Formula; Symmetry; Case; lab value; Method; Remark; Volume [Å³/atom]
CuMnTiV; P4mm; -; -; DFT (PBEsol); -; 13
Fe₄O₁₁Pr₂Sr₂; Cmmm; -; -; PBE+U; -; 13
F₁₄GeSiTl₆; Cmmm; biaxially strained by +2.4% in the (100) plane; -; DFT (PBEsol); -; 17
AlN₂Sc; P3m1; -; -; DFT (PBEsol); -; 12
51R-silicon carbide; -; under uniaxial strain of +0.75% in the [0001] direction; unstrained SiC (51-layer polytype, R3m): volume = 10.34 Å³/atom (diffraction); DFT (r2SCAN); -; 10
RbS₂Y; R3̄m; biaxially strained by -1% in the (112̄0) plane; unstrained RbS2Y (R-3m): volume = 26.95 Å³/atom (302 K, diffraction); PET-OMAD-S (machine-learned potential); -; 26
Mg₃SeTe₂; I4̄m2; -; -; SevenNet-0 (machine-learned potential); -; 32
C₃Ge₂Si₅; Imm2; -; -; DFT (PBE); -; 14
LaFe2Si2; I4/mmm; -; -; DFT (PBE); -; 16
MoSTe; R3m; -; -; DFT (PBEsol); -; 21
HfTiS4; Cmmm; +4.5% biaxial strain in the (001) plane; -; DFT (PBE); -; 23
hcp Cd; P63/mmc; at 6 GPa; Cd (P63/mmc) at ambient pressure: volume = 21.59 Å³/atom (diffraction); DFT (LDA); -; 19
In2O3; C2/c; -; In2O3 (R-3c): volume = 12.61 Å³/atom (diffraction); DFT (PBEsol); -; 18
cubic potassium bismuthide; Fm3̄m; -; K3Bi (P63/mmc): volume = 45.17 Å³/atom (diffraction); PET-OMat-S (machine-learned potential); -; 42
GaLi₂Pb; P4/mmm; -; -; PET-OMAD-S (machine-learned potential); -; 18
Fe₃Ge₆Mo₃Zr; Cmm2; -; -; DFT (PBE); not the ground state; 16